Simulation summary

When InGa$_{3}$Al$_{2}$P$_{2}$As$_{4}$ in P1, no. 1 (uniaxial strain ∥ [100]: +2%) is calculated with HSE06@PBE, the theoretical E$_{g}$ (direct) is 1.717 eV.
We ran MACE-MPA-0 (machine-learned potential) on HfMoN2 in P3m1 and found that its lowest Γ-point phonon frequency excluding acoustic modes (imaginary reported as negative) is 78.00 cm-1.
When YH2F in P4/mmm is calculated with vdW-DF-C09 (remark: without LO-TO splitting), the highest optical phonon frequency at Γ is 1431 cm-1.
We ran GGA-PBE on indium(II) telluride (InTe) in R3m, no. 160 (remark: doubtful: it includes the strain energy of another functional's geometry) and found that its energy relative to the C2/m phase is -49.52 meV atom⁻¹.
We ran DFT-LDA on a sheet of In3Al2GaSe6 (+1.5% uniaxial strain along a shortest lattice vector) and found that its theoretical E$_{gap}$ is 1.39 eV.
When TiO2-II in Pbcn is calculated with PET-OMat-S (machine-learned potential), the Hill shear modulus is 78.77 GPa, the isotropic Young's modulus in the Voigt–Reuss–Hill (VRH) scheme is 208.9 GPa, the VRH Poisson's ratio is 0.326, the polycrystalline longitudinal sound velocity is 8.522 km/s, the transverse elastic wave velocity in the polycrystal is 4.329 km/s and the elastic Debye temperature θ$_{D}$ is 659.3 K. As measured, TiO2 (phase not stated) has a shear modulus of 112 GPa (298 K, isotropic average from single-crystal elastic constants), a Poisson's ratio of 0.268 (single crystal), a transverse speed of sound of 5.15 km/s (isotropic average) and a Debye temperature of 760 K (limit as T approaches 0 K). As measured, TiO2 (rutile, P42/mnm) has a longitudinal speed of sound of 9.262 km/s (single crystal, 298 K, Hill average from single-crystal constants, ultrasonic pulse). As measured, TiO2 (tetragonal) has a Young's modulus of 280 GPa.
When TiNiSi$_{2}$ in P4/mmm, no. 123 is calculated with GGA-PBE, the lattice constant a is 3.812 Å, the lattice constant c is 3.537 Å, the ρ is 5.258 g/cm3 and the avg. NN distance r$_{NN}$ is 2.600 Å.
We ran spline MEAM (force field) on elemental silicon-XII (remark: doubtful: this method may have relaxed the cell to another structure than the given one) and found that its cell volume per atom is 17.0 Å3/atom. When Si (Fd-3m) is measured, the volume is 20.02 Å³/atom (diffraction).